DFT results

crystal, symmetry, functional, remark, result, expt.
Eu2Cr2O7, C2/m, r2SCAN+U, -, "electrons per atom (filled shells, O 2p) 4.8; band centre from the Fermi level (filled shells, O 2p) -4.10 eV", -
tetragonal RhZrMg2, No. 139, DFT-r2SCAN, -, formation energy -0.38 eV per atom, -
monoclinic Ti6Sr2O11N2, No. 8, DFT-r2SCAN, -, "electrons per atom (filled shells, Ti 3d) 2.0; band centre from the valence band top (filled shells, Ti 3d) -3.47 eV; electrons per atom (filled shells, O 2p) 5.0; band centre from the valence band top (filled shells, O 2p) -3.07 eV; electrons per atom (filled shells, N 2p) 4.1; band centre from the valence band top (filled shells, N 2p) -1.62 eV", -
triclinic RuAs4, No. 2, DFT-r2SCAN, -, mean electron effective mass 0.49 electron masses, -
orthorhombic CoRaO2Cl, No. 63, r2SCAN+U, -, nearest neighbours (Co–O) 1.83 Å; nearest neighbours (Ra–O) 2.82 Å; nearest neighbours (Ra–Cl) 3.25 Å, -
orthorhombic GaAuY, No. 44, DFT-r2SCAN, -, width of hyperbolic range 0.00 eV; mean interband ε2 from 800 to 2500 nm 29, -
Cs3PaSe3, C2/m, r2SCAN+rVV10, -, volume 42.1 Å³ per atom, -
orthorhombic RuPd2Te2, No. 72, DFT-r2SCAN, -, interband ε2 (0.5 eV) 55; interband ε2 (0.75 eV) 40; interband ε2 (1 eV) 27; interband ε2 (1.25 eV) 20; interband ε2 (1.5 eV) 23; interband ε2 (2 eV) 26, -
C7H10CuF6NS2, C2/c, r2SCAN+rVV10, -, formation energy -0.59 eV per atom, -
orthorhombic Al3YLa, No. 63, DFT-r2SCAN, -, interband ε2 (0.5 eV) 40; interband ε2 (0.75 eV) 47; interband ε2 (1 eV) 26; interband ε2 (1.25 eV) 22; interband ε2 (1.5 eV) 22; interband ε2 (2 eV) 14, -
cubic InScBa2O6, No. 225, DFT-HSE06, -, sizes of the largest moments within atomic spheres (O) 0.35 μB, -
half-Heusler AgMgSb, -, r2SCAN+rVV10, -, volume 22.7 Å³ per atom, AgMgSb (I-4c2): volume = 22.27 Å³/atom (diffraction)
Co3MnN4, I-42m, DFT-r2SCAN, -, bulk modulus 157 GPa, -
orthorhombic Sr2GeO4, No. 40, DFT-r2SCAN, -, shear modulus 35.0 GPa; Young's modulus 91.4 GPa; Poisson ratio 0.30; density 4.77 g/cm³; hydrostatic bulk modulus 75.1 GPa; universal anisotropy index 0.86, -
MgPt2AuO6, Cmmm, DFT-r2SCAN, -, interband ε2 (3 eV) 5.9; interband ε2 (5 eV) 9.3, -
orthorhombic Zn3PdLa3, No. 44, DFT-r2SCAN, -, net magnetic moment 0.03 μB per atom, -
rhombohedral SnMn2CdO6, No. 146, DFT-HSE06, -, sizes of the largest moments within atomic spheres (Mn) 4.12 μB, -
tetragonal Lu2Ge2O7, No. 92, r2SCAN + SOC, -, valence spin splitting 3 meV; conduction spin splitting 0.00 meV, -
InTe, Fm-3m, r2SCAN+rVV10, "metallic, and in good metals electrons carry most of the heat", electronic thermal conductivity by Wiedemann Franz at 300 K (r2SCAN) 30 W/(m K); bulk over shear modulus 3.18; longitudinal sound speed 3.22 km/s; transverse sound speed 1.51 km/s; mean sound speed 1.70 km/s; Debye temperature 164 K; minimum lattice thermal conductivity 0.36 W/(m K), "InTe (I4/mcm): Debye temperature = 169 K (single crystal, calorimetric, T^3 term of the specific heat)"
monoclinic AlCs3P2, No. 14, r2SCAN + SOC, -, valence spin splitting 0.00 meV; valence spin splitting coefficient α 0.00 eV Å; conduction spin splitting 0.00 meV; conduction spin splitting coefficient α 0.00 eV Å, -
Na8SnSi6O18, R-3m, DFT-r2SCAN, -, elastic constant (C11) 211 GPa; elastic constant (C12) 84.1 GPa; elastic constant (C13) 65.8 GPa; elastic constant (C33) 179 GPa; elastic constant (C44) 51.8 GPa; elastic constant (C14) 4.4 GPa, -
monoclinic Ga2Mg3Y2, No. 12, DFT-r2SCAN, -, colour CIELAB (L*) 79; colour CIELAB (a*) 1; colour CIELAB (b*) 6; colour CIELAB (C*) 6, -
AlTa3S6, P63/mcm, DFT-r2SCAN, -, states at Fermi level with spin-orbit coupling 0.03 per eV per atom; cohesive energy with spin-orbit coupling 5.62 eV/atom, -
orthorhombic AuTlSe, No. 74, r2SCAN+rVV10, -, interband onset 0.43 eV; sunlight absorbed by an opaque piece 60 %; daylight through a 10 nm film 30 %; width of hyperbolic range 0.00 eV; mean interband ε2 from 800 to 2500 nm 3.8, -